Simulation summary

According to DD-r2SCANH, MgHgZn2Te4 (I-4) has a theoretical minimum direct band gap of 1.920 eV.
According to PBEsol, palladium niobium oxide (Pd<sub>3</sub>Nb<sub>2</sub>O<sub>8</sub>) (P-1) has a theoretical minimum direct band gap of 0.676 eV.
At the HSE06 level, ε-In<sub>2</sub>S<sub>3</sub> (+1.5% shear strain between [0001] and [1-100]) shows a theoretical minimum direct band gap of 1.688 eV, a strain energy per atom of 0.328 meV/atom and a shear stress of 0.315 GPa. In experiments on unstrained In2S3 (β, I41/amd), the smallest direct gap is 2.03 eV (300 K, optical).
At the HSE06 level, LaBiO2S (P3m1) shows a theoretical minimum direct band gap of 3.855 eV.
According to HSE06, ordered Ga<sub>0.75</sub>Al<sub>0.25</sub>As<sub>0.5</sub>Sb<sub>0.5</sub> (Pmm2) (+1.6% biaxial strain in the (100) plane, other dimensions held) has a theoretical minimum direct band gap of 0.578 eV, a strain energy per atom of 6.121 meV/atom and a mean in-plane normal stress in the tension-positive convention of 2.285 GPa.
According to HLE17, As1 Ca4 Cl1 S1 Se1 (I-4m2) (+0.5% uniaxial strain along [100]) has a theoretical minimum direct band gap of 1.946 eV.
At the PBEsol level, indium aluminum arsenide (In<sub>5</sub>Al<sub>2</sub>As<sub>7</sub>) (R3m) (remark: doubtful: the gap is so narrow that the bands may be crossed or inverted) shows a theoretical minimum direct band gap of 0.073 eV.
At the HISS level, CsBa2TlI6 (R3) shows a theoretical minimum direct band gap of 5.091 eV.
According to r2SCANh, Al2 S2 Se1 (Imm2) has a theoretical minimum direct band gap of 2.229 eV.
At the PBEsol level, scandium magnesium selenide (Sc<sub>2</sub>MgSe<sub>4</sub>) (R3m) shows a theoretical minimum direct band gap of 1.379 eV. Measurements on Sc2MgSe4 (Fd-3m) find a band gap of 2.3 eV (powder, optical absorption).
According to rSCAN, Ca1 Cl1 Li1 Se1 (R3m) has a theoretical minimum direct band gap of 3.525 eV.
At the HSE06 level, F3 Na3 O3 W1 (R3) shows a theoretical minimum direct band gap of 6.364 eV.
According to HSE06+D3(BJ), P2Se (P21/m) (-1.5% biaxial strain in the (001) plane) has a theoretical minimum direct band gap of 0.876 eV, a strain energy per atom of 4.840 meV/atom and a mean in-plane normal stress in the tension-positive convention of -2.626 GPa.
At the B3PW91 level, gallium selenide (Ga<sub>2</sub>Se<sub>3</sub>) (Imm2) (on the lattice of Ga2S3) shows a theoretical minimum direct band gap of 2.245 eV. Measurements on unstrained Ga2Se3 (α, sphalerite, F-43m) find a smallest direct gap of 2.1 eV.
At the RS-DDH level, cotunnite HfO2 (Pnma) (+2.4% biaxial strain in the (001) plane, other dimensions held) shows a theoretical minimum direct band gap of 5.170 eV. Measurements on unstrained HfO2 (phase not stated) find a smallest direct gap of 5.9 eV.
At the HSE06 level, lanthanum scandium sulfide (La<sub>3</sub>ScS<sub>6</sub>) (P3m1) shows a theoretical minimum direct band gap of 2.835 eV and a directional harmonic mean hole mass ⟨1/m<sub>h</sub>*⟩⁻¹ of 0.552 m0.
According to LDA, F6 Ge1 H1 Tl1 (P1) (on the lattice of TlHSnF6) has a theoretical minimum direct band gap of 4.924 eV.
According to rSCAN, ordered In<sub>0.75</sub>Al<sub>0.25</sub>P<sub>0.5</sub>Sb<sub>0.5</sub> (Cm) has a theoretical minimum direct band gap of 0.496 eV.
At the SCAN level, ordered YSc<sub>0.5</sub>In<sub>0.5</sub>N<sub>2</sub> (Cmmm) shows a theoretical minimum direct band gap of 1.277 eV.
According to HSE06, Ga4PAs3 (I-42m) has a theoretical minimum direct band gap of 1.706 eV. As measured, Ga4PAs3 (alloy, F-43m) has a band gap of 1.72 eV (film, photoluminescence).
At the PBEsol+D3(BJ)+U level, As2 Cd3 P1 Rb1 Zn1 (Pmm2) (remark: doubtful: the gap is so narrow that the bands may be crossed or inverted) shows a theoretical minimum direct band gap of 0.208 eV.
At the DSH level, P2 S3 (Pnma) shows a theoretical minimum direct band gap of 1.475 eV.
At the HSE06 level, potassium aluminum oxide (KAlO<sub>2</sub>) (Pna2<sub>1</sub>) shows a theoretical minimum direct band gap of 5.594 eV.
At the r2SCAN+D3(BJ)-ATM level, barium mercury oxide (BaHgO<sub>2</sub>) (P6<sub>3</sub>/mmc) shows a theoretical minimum direct band gap of 2.991 eV.